Computed values

ScTaMo4 (F-43m), neutral Mo-on-Ta antisite, 24-atom cell | PBE | mean outward shift of the defect site's first shell of neighbours -0.005 Å | largest shift of a host atom 0.006 Å
ClFPb (P63/mmc, No. 194) | GLLB-SC | theoretical smallest direct gap 5.818 eV [experiment: ClFPb (P4/nmm): band gap = 5.2 eV (single crystal, reflection spectroscopy)]
rhombohedral trinickel disulfide | r2SCAN | formation energy -0.45 eV/atom [experiment: formation enthalpy = -216.3 kJ/mol (hexagonal, 298 K)]
VTeSe (P3m1), sheet, 1 layer | LDA (remark: doubtful) | work function 5.27 eV
As2CaCd2 (P-3m1, No. 164), (11-20)-oriented surface, 6.7 Å film | HSE06@PBE | ionization potential 4.71 eV
HfO4Sn (P21/m, No. 11), (010)-oriented surface, 5.2 Å film | PBEsol | electron affinity 4.16 eV
Cl5Li2Lu (I4/m, No. 87), (100)-oriented surface, 8.1 Å film | LDA | ionization potential 7.68 eV
AsCuSiZr (P4/nmm, No. 129), (100)-oriented surface, 3.6 Å film | LDA | density of states within about 0.2 eV of the Fermi level 0.693 states/eV per atom
rock-salt BaO (Fm-3m), neutral O vacancy, 32-atom cell, Ba-rich | PBE+D4 (remark: doubtful: it includes the strain energy of another functional's geometry) | formation energy 0.69 eV
Ge2NiPt (P21/c, No. 14), (010)-oriented surface, 14.8 Å film | r2SCAN (remark: doubtful: it includes the strain energy of another functional's geometry) | surface energy 1.22 J/m2
InN3Ti2 (P-3m1, No. 164) | SevenNet-0 (machine-learned potential) | bulk modulus 259 GPa
PtS2Se4Sn2 (Cm, No. 8), chlorine incorporated on the sulfur sublattice (next to 2 Pt and 1 Sn), 1 in 6 | PBE+D3(BJ) | lattice constant a 12.99 Å | lattice constant b 3.783 Å | lattice constant c 8.505 Å | mean distance from the doped site to its 3 nearest neighbours 2.675 Å | change in volume per atom -0.113 %